{"formula": "trigonal Ta₅SiC₆", "sg": "P31m, No. 157", "xc": "r2SCAN", "computed energy gap [eV]": 0.00}
{"formula": "WTe₂", "case": "2D slab", "xc": "HSE06@PBE", "computed energy gap [eV]": 1.69}
{"formula": "antifluorite Rb₂Se", "xc": "PBEsol", "computed energy gap [eV]": 1.82}
{"formula": "WC-type NbN", "sg": "P-6m2", "case": "on the lattice of WN", "measured": "unstrained NbN (δ, cubic, Fm-3m): band gap 0 eV (a metal, no gap)", "xc": "rSCAN", "computed energy gap [eV]": 0.00}
{"formula": "L1₀-ordered AuAg", "case": "biaxial ε∥ = +1%, (100) plane", "xc": "LDA (VWN)", "computed energy gap [eV]": 0.00}
{"formula": "wolframite-type MgWO₄", "sg": "P2/c, No. 13", "case": "biaxial ε∥ = +1.6%, (100) plane", "measured": "unstrained MgWO4 (P2/c): band gap 4.95 eV (77 K, excitation threshold of thermally stimulated luminescence)", "xc": "AM05", "computed energy gap [eV]": 3.16}
{"formula": "rutile (TiO₂)", "case": "+1% strain applied along the [001] axis", "measured": "unstrained TiO2 (rutile, P42/mnm): band gap 3.03 eV", "xc": "GW (G₀W₀@LDA)", "computed energy gap [eV]": 3.15}
{"formula": "monoclinic Sr₂SnRuO₆", "sg": "C2/m, No. 12", "xc": "r2SCAN", "remark": "doubtful: so small a gap may close between the k-points", "computed energy gap [eV]": 0.09}
{"formula": "rhombohedral HfTaC₂", "sg": "R-3m, No. 166", "case": "biaxial ε∥ = -0.5%, (0001) plane", "xc": "PBE", "computed energy gap [eV]": 0.00}
{"formula": "tetragonal MgZnO₂", "sg": "P4/mmm, No. 123", "case": "+3% biaxial strain in (001), no Poisson relaxation", "measured": "MgZnO2 (alloy, P63mc): band gap 4.5 eV (film)", "xc": "PBE", "computed energy gap [eV]": 1.09}
{"formula": "orthorhombic TaW₃Si₃Ge", "sg": "Pmm2, No. 25", "case": "biaxial ε∥ = -1.6%, (100) plane", "xc": "PBEsol", "computed energy gap [eV]": 0.00}
{"formula": "Hf₃S₅Te", "case": "2D slab", "xc": "HSE06@PBE", "computed energy gap [eV]": 1.73}